Computed values

Experimentally, BiO2 (C2/c) has an optical gap of 2.0 eV (at an unstated temperature).
Task: estimate the HSE06 result for bismuth dioxide (C2/c).
Answer: theoretical band gap 2.16 eV

Q: What does LDA give for Ga3Al5N8 (gallium aluminum nitride) (P1) (P1 configuration, 50% heteroatomic pairs) (remark: doubtful: it includes the strain energy of another functional's geometry)?
A: The formation energy is -1.41 eV/atom.

In experiments on SnGeS3 (P21/c), the band gap is 2.23 eV.
Q: What does rev-vdW-DF2 give for SnGeS3 (P21/c)?
A: The theoretical band gap is 1.27 eV.

Q: What does r2SCAN+D3(BJ) give for C2Br3N (Cmc21) (at 3 GPa)?
A: The electron effective mass is 0.96 m_e.

Task: estimate the r2SCAN result for TlLi2BiCl6 (thallium lithium bismuth chloride) (R-3) (pressurized to 1 GPa).
Answer: electron effective mass 0.81 m_e

Task: estimate the GAM result for Ca3Y intermetallic (Cmmm) (pressurized to 6 GPa).
Answer: density of states within about 0.2 eV of the Fermi level 1.591 states/eV per atom and mean Fermi velocity 1.741 10⁵ m/s

Q: What does LDA give for Co4Si (cobalt silicide) (I4/m) (up-up-down spin configuration) (remark: doubtful)?
A: The magnetic moment is 0.01 μB/atom.

Q: What does HSE06+D3(BJ) give for Zr2I5Cl (Amm2) (remark: doubtful: this method may have relaxed the cell to another structure than the given one)?
A: The electron effective mass is 0.78 m_e.

Task: estimate the rVV10 result for C4H6S4 (P21/c).
Answer: shear modulus (Hill average) 5.89 GPa, Young's modulus (Hill average) 15.51 GPa and Poisson's ratio (Hill average) 0.317

Q: What does OFR2 give for Au3Mg intermetallic (I4/mmm) (ε = +2% along [001], all other strain components zero)?
A: The density of states within about 0.2 eV of the Fermi level is 0.299 states/eV per atom, the mean Fermi velocity is 11.37 10⁵ m/s, the energy relative to the unstrained cell is 3.341 meV/atom and the uniaxial stress, positive in tension is 3.139 GPa.

Task: estimate the HSE06 result for Sc2BaS4O12 (P-1).
Answer: formation energy -2.25 eV/atom

Q: What does HSE06 give for Pt4Al5In intermetallic (Cm)?
A: The theoretical band gap is 0.00 eV.

Task: estimate the r2SCAN result for NbRu2In intermetallic (Fm-3m).
Answer: density of states within about 0.2 eV of the Fermi level 0.092 states/eV per atom, shear modulus (Hill average) 109.9 GPa, Young's modulus (Hill average) 284.4 GPa, elastic constant C11 367.4 GPa, elastic constant C12 161.3 GPa and elastic constant C44 114.7 GPa

Task: estimate the PBEsol result for Zr3Te2 (zirconium telluride) (I4/mmm) (under biaxial strain of +3% in the (001) plane).
Answer: theoretical band gap 0.00 eV

Q: What does LDA give for MgRu2P (magnesium ruthenium phosphide) (Cmcm)?
A: The density of states within about 0.2 eV of the Fermi level is 0.590 states/eV per atom.

Task: estimate the PBEsol result for Cu3Sn (P63/mmc) (remark: doubtful).
Answer: density of states within about 0.2 eV of the Fermi level 0.288 states/eV per atom